{"compound": "HfTiMnRh (110) surface", "space_group": "#99", "system": "10.9 Å thick film", "method": "r2SCAN meta-GGA", "remark": "doubtful", "work function [eV]": 4.2}
{"compound": "Ti5MoRu4 (101) surface", "space_group": "#123", "system": "12.0 Å thick film", "method": "MACE-MPA-0 (machine-learned potential)", "surface energy [J/m2]": 2.9}
{"compound": "Cu2ZnSiSSe3", "space_group": "Cm", "method": "PET-OMat-S (machine-learned potential)", "remark": "without LO-TO splitting", "top optical phonon [cm-1]": 432}
{"compound": "hafnium germanate", "space_group": "#18", "method": "r2SCAN+rVV10", "mean electron mass [m_e]": 0.46}
{"compound": "perite PbBiO2Cl (110) surface", "system": "20.4 Å thick film", "method": "HSE06 hybrid DFT", "calculated smallest direct gap [eV]": 3.245, "experiment": "PbBiO2Cl (Cmcm): optical gap 2.45 eV (at an unstated temperature, by diffuse reflectance, on a powder)"}
{"compound": "MgHgS2", "space_group": "Pna21", "system": "(010) surface, 12.2 Å film", "method": "AM05", "remark": "doubtful: it includes the strain energy of another functional's geometry", "surface energy [J/m2]": 0.4}
{"compound": "VPtB (100) surface", "space_group": "#63", "system": "9.3 Å thick film", "method": "SOGGA", "remark": "doubtful: it includes the strain energy of another functional's geometry", "surface energy [J/m2]": 3.3}
{"compound": "YPdAs", "system": "(100) film, about 14 Å thick (on the ordered crystal's own axes), with Lu for the outermost Y", "method": "HSEsol", "calculated band gap [eV]": 0.0}
{"compound": "CrCo3 (0001) surface", "space_group": "#194", "system": "3.9 Å thick film", "method": "PBEsol+DMFT", "largest lasting moment of a d shell in the paramagnet [μB]": 0.906, "largest instantaneous moment of a d shell [μB]": 2.417, "mass enhancement of the quasiparticles": 1.889}
{"compound": "Pd2NiAu (10-10) surface", "space_group": "#166", "system": "5.6 Å thick film", "method": "DFT (PBEsol)", "calculated band gap [eV]": 0.0}
{"compound": "CaPtN", "space_group": "#131", "method": "DFT (PBEsol)", "density of states within about 0.4 eV of the Fermi level [states/eV per atom]": 0.295}
{"compound": "IrCu (100) surface", "space_group": "#12", "system": "4.3 Å thick film", "method": "r2SCAN meta-GGA", "mean distance to the nearest neighbour [Å]": 2.569, "distance between the film's outermost nuclei [Å]": 2.264, "shortest distance between two atoms [Å]": 2.522}
{"compound": "FeCoAs4", "space_group": "#10", "system": "neutral arsenic vacancy defect (VAs) (next to 1 As, 2 Co and 1 Fe), 24-atom host supercell", "method": "DFT (PBEsol)", "spin polarisation near the Fermi level [%]": 5.83, "net spin moment of the cell [μB]": 1.011, "largest spin moment on one atom [μB]": 0.744}
{"compound": "Li4Si2Se3S3", "space_group": "#1", "method": "PET-OMAD-S (machine-learned potential)", "energy of formation [eV/atom]": -1.0}
{"compound": "HfTa4Nb5", "space_group": "P4/mmm", "system": "(110) surface, 9.3 Å film", "method": "r2SCAN+SOC", "work function [eV]": 4.7}
{"compound": "Ta2CrS6", "space_group": "#12", "system": "neutral sulfur vacancy defect (VS) (next to 1 Cr and 2 Ta), 36-atom host supercell, chemical potentials taken from the elemental phases", "method": "r2SCAN+rVV10", "remark": "doubtful: the cell isn't fully relaxed", "defect formation energy [eV]": 2.8}